DFT results

[HSE06] BaAu2SiSe4 (I222): theoretical max. energy gap near E_F = 1.581 eV, theoretical energy gap between occupied and unoccupied states = 1.581 eV
[HSE12s+SOC] Hf2ZrSn2Se10 (P-1), sulfur at the selenium position (S_Se) (next to 1 Hf and 2 Sn), 1 out of 20: theoretical max. energy gap near E_F = 0.390 eV, theoretical energy gap between occupied and unoccupied states = 0.390 eV
[HSE06] Ruddlesden-Popper Sr2TiO4 (I4/mmm), P substituting for O (next to 2 Ti), 1 in 20: theoretical max. energy gap near E_F = 1.829 eV, theoretical energy gap between occupied and unoccupied states = 1.829 eV, net spin magnetisation per cell = 1 Bohr magnetons, largest atomic spin magnetic moment = 0.310 Bohr magnetons [measured: undoped Sr2TiO4 (I4/mmm): band gap = 3.52 eV (powder, 295 K, diffuse reflectance)]
[MGGAC] GaAl5As3Sb3 (Pm), neutral vacant antimony site (Va_Sb) (site 2 of 3), 24-atom supercell: theoretical max. energy gap near E_F = 0.381 eV, theoretical energy gap between occupied and unoccupied states = 0.000 eV
[LDA] strontium oxyorthosilicate (I4/mcm): theoretical max. energy gap near E_F = 3.778 eV, theoretical energy gap between occupied and unoccupied states = 3.778 eV
[M05-2X] Hf2ZrS4Se2 (P-3m1), neutral Se vacancy, 36-atom cell (remark: doubtful: the moment doesn't fit the electron count, so bands are partly filled on this k-mesh): theoretical max. energy gap near E_F = 0.543 eV, theoretical energy gap between occupied and unoccupied states = 0.000 eV, net spin magnetisation per cell = 1.5 Bohr magnetons, largest atomic spin magnetic moment = 0.206 Bohr magnetons
[HISS] CdHgSSe (Pmn21), neutral mercury-on-cadmium antisite defect (Hg_Cd), 32-atom supercell: theoretical max. energy gap near E_F = 1.177 eV, theoretical energy gap between occupied and unoccupied states = 1.177 eV
[HISS] Cu2CrSe4, aluminum at the copper position (Al_Cu) in a sheet, 1 out of 8 (remark: doubtful): theoretical max. energy gap near E_F = 0.642 eV, theoretical energy gap between occupied and unoccupied states = 0.467 eV
[HSE06] Pb4S3Se (Fmm2): theoretical max. energy gap near E_F = 0.650 eV, theoretical energy gap between occupied and unoccupied states = 0.650 eV
[HSE06] Rb2CuBr3 (Pnma), sulfur at the bromine position (S_Br) (site 1 of 3), 1 out of 24: theoretical max. energy gap near E_F = 2.135 eV, theoretical energy gap between occupied and unoccupied states = 1.423 eV, net spin magnetisation per cell = 1 Bohr magnetons, largest atomic spin magnetic moment = 0.338 Bohr magnetons
[HSE06] SrYAgSe3 (C2/m): theoretical max. energy gap near E_F = 1.600 eV, theoretical energy gap between occupied and unoccupied states = 1.600 eV
[vdW-DF] LiCd2AlSe4 (I-4): theoretical max. energy gap near E_F = 1.947 eV, theoretical energy gap between occupied and unoccupied states = 1.947 eV
[HLE17] InGa3P3As (Amm2), Sn substituting for Ga (next to 1 As and 3 P), 1 in 12: theoretical max. energy gap near E_F = 0.889 eV, theoretical energy gap between occupied and unoccupied states = 0.000 eV
[HSE06] Zn2InAl3O8 (R-3m): theoretical max. energy gap near E_F = 4.588 eV, theoretical energy gap between occupied and unoccupied states = 4.588 eV
[HSE06] MgZn4Te5 (I-4m2): theoretical max. energy gap near E_F = 2.322 eV, theoretical energy gap between occupied and unoccupied states = 2.322 eV
[r²SCAN] TlPb11Sn4S8Se8 (P-1): theoretical max. energy gap near E_F = 0.341 eV, theoretical energy gap between occupied and unoccupied states = 0.000 eV
[HSE06+D3(BJ)] Hf4S2Se5Te (Pm): theoretical max. energy gap near E_F = 0.468 eV, theoretical energy gap between occupied and unoccupied states = 0.468 eV
[HSE06] CsLaTe2 (R-3m): theoretical max. energy gap near E_F = 2.385 eV, theoretical energy gap between occupied and unoccupied states = 2.385 eV
[M08-HX] B1 lead monosulfide: theoretical max. energy gap near E_F = 2.999 eV, theoretical energy gap between occupied and unoccupied states = 2.999 eV [measured: band gap = 0.41 eV (direct)]
[HSE06] K2NiF4-type calcium orthosilicate, selenium at the oxygen position (Se_O) (next to 2 Si), 1 out of 20: theoretical max. energy gap near E_F = 5.243 eV, theoretical energy gap between occupied and unoccupied states = 5.243 eV
[DD-r2SCANH] Y2ZrO5 (C2/c): theoretical max. energy gap near E_F = 7.064 eV, theoretical energy gap between occupied and unoccupied states = 7.064 eV
[HSE06] lithium hexafluoroplumbate(IV) (R3), neutral vacant fluorine site (Va_F) (site 1 of 2), 36-atom supercell: theoretical max. energy gap near E_F = 2.966 eV, theoretical energy gap between occupied and unoccupied states = 1.713 eV, net spin magnetisation per cell = 1 Bohr magnetons, largest atomic spin magnetic moment = 0.189 Bohr magnetons
[PBEsol] Ge (P43212): theoretical max. energy gap near E_F = 0.631 eV, theoretical energy gap between occupied and unoccupied states = 0.631 eV
[mBEEF] YGaAl6N8 (P-42m), neutral vacant aluminum site (Va_Al) (site 1 of 3), 32-atom supercell (remark: doubtful: the cell, or its vacuum, may be too small for this result): theoretical max. energy gap near E_F = 1.276 eV, theoretical energy gap between occupied and unoccupied states = 0.803 eV